First-principles data

Calculations on Sb replacing Mo (Sb_Mo) in WMoS3Se (space group P-1) (1 out of 4) with HSE06+D3(BJ) (remark: doubtful: the cell isn't fully relaxed) yield a computed gap between filled and empty levels of 0.000 eV, a net spin moment of the cell of 1 μB and a largest spin moment on one atom of 0.175 μB. Calculations on the (11-20) surface of Zn4S3Te (space group R3m) (7.8 Å film) with r2SCAN+D3(BJ)-ATM yield an ionization energy of 5.77 eV. Calculations on a neutral Pt-on-W antisite in Nb6WPt (space group I4/mmm) (32-atom cell, from the pure elements) with HSE06 (remark: doubtful: it includes the strain energy of another functional's geometry) yield a defect formation energy of -1.34 eV. Calculations on SrHgO2 (space group R-3m) with MACE-MPA-0+D3(BJ) (machine-learned potential) yield a volume of 20.6 Å³/atom. Measurements on SrHgO2 (P3221) find a volume of 20.14 Å³/atom (diffraction). Calculations on Bi replacing Te (Bi_Te) in Sn3S3Se2Te (space group P1) (1 out of 4) with LDA yield a computed gap between filled and empty levels of 0.000 eV. With TM, we obtain for IrCo (space group I41/amd) a density of states within about 0.2 eV of the Fermi level of 1.157 states/eV per atom, a mean Fermi velocity of 3.789 10⁵ m/s, a spin polarisation near the Fermi level of -12.39 % and a largest spin moment on one atom of 1.040 μB. Calculations on a two-dimensional structure of carborundum (space group R3m) (3 layers thick) with HISS (remark: doubtful) yield an ionization energy of 5.20 eV. When SiC (cubic, F-43m) is measured, the ionisation energy is 7 eV (photoemission threshold). With r2SCAN+SOC, we obtain for the (100) surface of NbAuAl (space group I4mm) (8.9 Å film) a computed band gap of 0.00 eV. Calculations on neutral antisite Bi on the Y sublattice (Bi_Y) (11-fold site) in Y6CuBi2 (space group P31m) (27-atom simulation cell) with PBEsol (remark: doubtful: two programs disagree under PBEsol) yield a density of states within about 0.4 eV of the Fermi level of 1.135 states/eV per atom, a net spin moment of the cell of 0.127 μB and a largest spin moment on one atom of 0.009 μB. With PBEsol+DMFT, we obtain for SrLaNiO4(100) (space group I4mm) (7.6 Å thick film) a computed band gap of 0.00 eV. With HSE06, we obtain for Pd5Au2Sb(100) (space group I4/mmm) (8.2 Å thick film) a computed band gap of 0.00 eV. With r2SCAN, we obtain for a neutral Sc vacancy (site 1 of 5) in Y3Sc5N8 (space group Pm) (32-atom cell) a mean outward shift of the defect site's first shell of neighbours of 0.128 Å and a largest shift of a host atom of 0.137 Å. With WC, we obtain for the (110) surface of VAgAl2 (space group P4/mmm) (9.7 Å film) (remark: doubtful: it includes the strain energy of another functional's geometry) a surface energy of 1.59 J/m2. With PBEsol, we obtain for Co4PtNi2 (space group Cm) a net moment of 1.18 μB/atom. With r2SCAN+D3(BJ)-ATM, we obtain for IrIn3 (space group Cmcm) an energy of formation of -0.25 eV/atom. Calculations on neutral F at an interstitial site (F_i) in CdZnGeO4 (space group Cm) (relative to the pure elements, supercell of 28 atoms) with r2SCAN yield a defect formation energy of -0.67 eV. Calculations on Ga substituting for Al in Ti4AlN3 (space group P63/mmc) (16.7% Ga) with r2SCAN yield a lattice constant a of 2.986 Å, a lattice constant c of 23.37 Å, a mean distance from the doped site to its 12 nearest neighbours of 2.895 Å and a change in volume per atom of -0.166 %. Calculations on Ni replacing Mn (Ni_Mn) (3-fold site) in Mn6B2Si (space group Immm) (1 out of 24) with r2SCAN yield a density of states within about 0.4 eV of the Fermi level of 0.755 states/eV per atom, a spin polarisation near the Fermi level of 12.52 % and a largest spin moment on one atom of 2.204 μB. With MGGAC, we obtain for TaReS4 (space group P-1) a density of states within about 0.4 eV of the Fermi level of 0.248 states/eV per atom. With HISS, we obtain for Al2AsSb(010) (space group Pmc21) (7.2 Å thick film) a computed smallest direct gap of 1.553 eV. With MACE-MPA-0 (machine-learned potential), we obtain for neutral antisite Zr on the Pd sublattice (Zr_Pd) in ZrCo4Pd (space group F-43m) (relative to the pure elements, supercell of 24 atoms) a defect formation energy of -0.54 eV. Calculations on FeGe3 (space group P-1) with r2SCAN yield a lattice constant a of 4.619 Å, a lattice constant b of 4.678 Å and a lattice constant c of 6.359 Å. With r2SCAN+rVV10, we obtain for Sb replacing Ca (Sb_Ca) in CaLu2O4 (space group Cmcm) (1 out of 4) a net spin moment of the cell of 1 μB and a largest spin moment on one atom of 0.114 μB. With HSEsol, we obtain for Na4TlI5(010) (space group Immm) (13.2 Å thick film) an electron affinity of 1.97 eV.